According to v2-sregTM, the (110) surface of CrAs2 (space group C2/m) (8.8 Å film) (remark: doubtful) has a calculated E_gap of 0.0 eV.
According to GGA-PBEsol, SrCa4MgO6 (space group C2/m) has a calculated E_gap of 3.7 eV.
At the AM05 level, a (001) slab of cubic intermetallic BaPtGa (space group P213, cubic) (3.4 Å film) shows a calculated E_gap of 0.0 eV.
At the GGA-PBEsol level, the (100) surface of MnRu3 (space group Pmmn) (8.3 Å film) shows a calculated E_gap of 0.0 eV.
According to DFT-LDA, a (110) slab of tetragonal Pb4SnSSe4 (space group I4/m, tetragonal) (13.5 Å film) has a calculated E_gap of 0.8 eV.
At the TM level, a (010) film of Mg3In2Ga (about 14 Å thick ({110} on the underlying tetragonal axes)) shows a calculated E_gap of 0.0 eV.
At the HSE level, MgCo2O3 (space group Immm) (remark: not the ground state) shows a calculated E_gap of 3.2 eV.
At the GGA-PBEsol level, a (100) slab of tetragonal intermetallic CaIrSn (space group P4/nmm, tetragonal) (11.0 Å film) shows a calculated E_gap of 0.0 eV.
According to sX-LDA, a (110) slab of orthorhombic intermetallic IrAl3 (space group Pnma, orthorhombic) (7.8 Å film) has a calculated E_gap of 0.0 eV.
According to HSE, LuBiO4 (space group P21/c) has a calculated E_gap of 2.0 eV.
At the HSE level, rhombohedral Mn2ZnC (manganese zinc carbide) (space group R-3m, rhombohedral) shows a calculated E_gap of 0.0 eV.
According to HSE, the (001) surface of HfPo (space group Fm-3m) (11.9 Å film) has a calculated E_gap of 0.0 eV.
At the HSE12s level, a (001) slab of monoclinic intermetallic TaNb10 (space group C2/m, monoclinic) (14.1 Å film) shows a calculated E_gap of 0.0 eV.
At the HSE level, a (100)-oriented film of intermetallic Cu5Zn2Al (about 7 Å thick ({110} on the underlying tetragonal axes), with In for the outermost Al) shows a calculated E_gap of 0.0 eV.
According to GGA-PBEsol, the (10-10) surface of SrAu2AgZn2 (space group P-3m1) (15.4 Å film) has a calculated E_gap of 0.0 eV.
At the HSE level, a (11-20) slab of trigonal intermetallic Mg6Ir2Ag (space group P-3m1, trigonal) (9.1 Å film) shows a calculated E_gap of 0.0 eV.
According to r2SCAN-L, the (110) surface of Heusler ScPd2Sn (space group Fm-3m) (11.5 Å film) has a calculated E_gap of 0.0 eV. Experimentally, bulk ScPd2Sn (Fm-3m) has a band gap of 0 eV (a metal, no gap).
At the rev-vdW-DF2 level, the (100) surface of LaNiCuSi2 (space group I-4m2) (8.2 Å film) shows a calculated E_gap of 0.0 eV.
According to HSE, the (11-20) surface of NaBeP (space group P-6m2) (14.6 Å film) has a calculated E_gap of 1.1 eV.
According to r²SCAN, a (100) slab of tetragonal intermetallic Sc2CuGa2 (space group P4/mbm, tetragonal) (12.9 Å film) has a calculated E_gap of 0.0 eV.
According to r²SCAN, HgCu4P2 (space group C2/m) has a calculated E_gap of 0.0 eV.
According to AM05, Co2NiSi3 (space group P-3m1) has a calculated E_gap of 0.0 eV.
At the DFT-LDA level, orthorhombic CsTl2NbTe2Se2 (space group Fmm2, orthorhombic) shows a calculated E_gap of 1.3 eV.
According to GGA-PBEsol, TaNb3Ni4Si4 (space group Pm) has a calculated E_gap of 0.0 eV.
According to HSE, a (101) slab of tetragonal intermetallic Zr2PdZn2 (space group P4/mbm, tetragonal) (10.0 Å film) has a calculated E_gap of 0.0 eV.
According to HSE, tetragonal intermetallic IrCo2Al (space group P4/mmm, tetragonal) has a calculated E_gap of 0.0 eV.
At the r²SCAN level, orthorhombic Mn3P (manganese phosphide) (space group Cmcm, orthorhombic) (remark: not the ground state) shows a calculated E_gap of 0.0 eV. In the lab, Mn3P (I-4) shows a band gap of 0 eV (a metal, no gap).
According to HSE12s, the (100) surface of Fe4Pt3Pd2 (space group C2/m) (8.0 Å film) has a calculated E_gap of 0.0 eV.
At the r²SCAN level, rhombohedral ordered GeSe0.5Te0.5 (space group R3m, rhombohedral) shows a calculated E_gap of 0.6 eV.
According to SCAN, monoclinic YSc2AlInN5 (space group C2/m, monoclinic) has a calculated E_gap of 1.5 eV.
According to HSE, a (001) slab of tetragonal MgHf4N5 (magnesium hafnium nitride) (space group I4/m, tetragonal) (8.9 Å film) has a calculated E_gap of 0.0 eV.
According to WC, rhombohedral BaNi2Si (barium nickel silicide) (space group R-3m, rhombohedral) has a calculated E_gap of 0.0 eV.